[GGA-PBE] Sr3HfF10 (Pmmm): theoretical density = 5.376 g/cm³, mean nearest-neighbor separation = 2.329 Å, unit-cell parameter a = 3.823 Å, unit-cell edge length b = 6.698 Å, lattice parameter c = 7.616 Å, average Sr-site bond length (first coordination sphere) = 2.699 Å
[PBE+D3(BJ)] W2S3Se (Cm), pressurized to 3 GPa: longest W bond length in the first coordination shell = 2.520 Å, relative volume change = -4.712 %
[GGA-PBE] cubic ZrPbO3: unit-cell parameter a = 4.187 Å, theoretical density = 7.835 g/cm³, mean nearest-neighbor separation = 2.267 Å, minimum distance from Pb to its nearest neighbors = 2.961 Å, longest Pb bond length in the first coordination shell = 2.961 Å; vs observed: a = 4.16 Å (cubic perovskite, paraelectric, 523 K), density = 7.9826 g/cm³ (cubic perovskite, 520 K, X-ray density from lattice constant)
[GGA-PBEsol] Ag4FCl3 (P4/mmm): min. optical phonon freq. at Γ (imag. as negative) = 13.70 cm⁻¹
[r²SCAN] Si3C (P-4m2) (remark: without LO-TO splitting): highest Γ-point phonon frequency = 633 cm⁻¹
[PET-MAD-S 1.6 (machine-learned potential)] InScY2N4 (I-4m2): min. optical phonon freq. at Γ (imag. as negative) = 98.16 cm⁻¹
[GGA-PBE] t-HfO2: volume per atom = 11.3 Å³ per atom; vs observed: HfO2 (P21/c): volume = 11.53 Å³/atom (diffraction)
[SCAN] Lu2ScZn9 (P-3m1): density of states N(E) averaged over approximately E_F ± 0.4 eV = 0.624 states/eV per atom
[GGA-PBE] InAg2Au (P3m1), biaxially strained by +1.2% in the (11-20) plane: mean in-plane stress (negative in compression) = 0.328 GPa
[PET-OMAD-S (machine-learned potential)] B2 AlRu (Pm-3m), under uniaxial strain of -4.5% in the [001] direction (remark: without LO-TO splitting): highest Γ-point phonon frequency = 330 cm⁻¹
[PET-MAD-S 1.6 (machine-learned potential)] Ba3ZnP2S (P4/mmm), at 1.5 GPa: min. optical phonon freq. at Γ (imag. as negative) = 35.01 cm⁻¹
[GGA-PBEsol] LiAgH2O2 (Pm): volume per atom = 10.2 Å³ per atom